compound & space group & case & experimental value & theory & remark & result \\
\hline
MgY2Rh & P4/mmm & - & - & LDA+SOC & - & mean density of states in a window of roughly ±0.2 eV centred on E$_{F}$ 0.854 states/eV per atom \\
Zn5S2SeTe2 & R3m & +1.5% uniaxial strain along [1-100], other dimensions held & - & MACE-MPA-0+D3(BJ) (machine-learned potential) & - & lowest zone-center optical phonon frequency (negative if imaginary) 27.54 cm⁻¹ \\
Pt$_{3}$C & No. 167 & - & - & MS-B86bl & - & formation enthalpy 0.44 eV atom⁻¹ \\
Ti$_{2}$HfNbRu$_{4}$ & No. 123 & - & - & r2SCAN meta-GGA & - & ρ$_{ph}$(300 K) in the ab plane 14.13 μΩ-cm; e-ph resistivity at 300 K (I ∥ c) 14.59 μΩ-cm; EPC constant λ 0.288; electronic mean free path ℓ at 300 K 16.84 nm \\
CdZnS$_{2}$ & No. 160 & +3% shear deformation between [0001] and [11$\bar{2}$0] & - & HSE06 hybrid DFT & - & calculated VBM–CBM gap 2.37 eV \\
Cs$_{2}$MgIBr$_{3}$ & No. 71 & - & - & DFT-LDA & doubtful: it includes the strain energy of another functional's geometry & enthalpy of mixing ΔH$_{mix}$ from the I4/mmm end members Cs$_{2}$MgBr$_{4}$ and Cs$_{2}$MgI$_{4}$ 32.59 meV atom⁻¹ \\
SrSiF & R-3m & - & - & r2SCAN meta-GGA & - & formation enthalpy -2.29 eV atom⁻¹ \\
PbGe$_{3}$O$_{8}$ & No. 10 & - & - & r2SCAN meta-GGA & - & hole effective mass (harmonic mean over directions) 2.180 m_e \\
Fe$_{3}$Ni$_{5}$ & No. 10 & - & - & PET-OMat-S (machine-learned potential) & - & Hill-averaged shear modulus G$_{H}$ 79.40 GPa; Hill-averaged Young's modulus 205.1 GPa; max. Γ phonon freq. (computed cell) 281.6 cm⁻¹; Poisson's ratio (Voigt–Reuss–Hill average) 0.292; speed of sound (longitudinal, polycrystalline) 5.600 km/s; polycrystalline transverse sound velocity 3.037 km/s \\
Pd5AgTe & P4/mmm & - & - & optB88-vdW & - & volume 18.0 Å³/atom \\
PtAs$_{2}$ & No. 15 & - & PtAs2 (cubic pyrite, Pa-3): bulk modulus 224 GPa (powder, synchrotron X-ray diffraction in diamond anvil cell) & r2SCAN meta-GGA & - & B$_{0}$ 104 GPa \\
SrRhGa$_{6}$ & No. 123 & - & - & PET-MAD-S 1.6 (machine-learned potential) & - & B$_{0}$ 72 GPa \\
Y$_{2}$PdAg & No. 123 & biaxially strained by +2% in the (110) plane & - & DFT (PBEsol) & - & mean density of states in a window of roughly ±0.2 eV centred on E$_{F}$ 0.773 states/eV per atom; direction-averaged in-plane stress σ$_{ip}$ (positive for tension) 2.268 GPa \\
Ga2BP3 & Imm2 & on the lattice of Al2BP3 & - & r2SCAN meta-GGA & - & calculated VBM–CBM gap 1.07 eV \\
CaMgBiI & No. 166 & - & - & LAK & doubtful: it includes the strain energy of another functional's geometry & formation enthalpy -1.02 eV atom⁻¹ \\
cubic BAs & No. 216 & - & volume 13.63 Å³/atom (diffraction) & PET-MAD-S 1.6 (machine-learned potential) & - & volume 13.7 Å³/atom \\